DFT results

Crystal  Space group  System  Functional  Calculated minimum direct band gap [eV]  experiment
Al5GaSbAs5  No. 156  -  hybrid DFT (HSE06)  0.929  -
IO2F  Cc  +3% biaxial strain in the (010) plane  DFT (LDA)  2.418  -
NbSe2I2  No. 12  -  DFT (LDA)  0.827  -
In2CuAgSe4  No. 82  -  hybrid DFT (HSE06)  0.850  In2CuAgSe4 (alloy, I-42d): band gap 1.14 eV (film, optical absorption)
HfPt2O6  P-31m  -  hybrid DFT (HSE06)  3.408  -
Li8SF6  No. 148  -  DFT (PBEsol)  4.910  -
Cd3Mg2S5  No. 160  -  MN15  4.025  -
Cu2CsCl2I  No. 11  -  hybrid DFT (HSE06)  3.481  -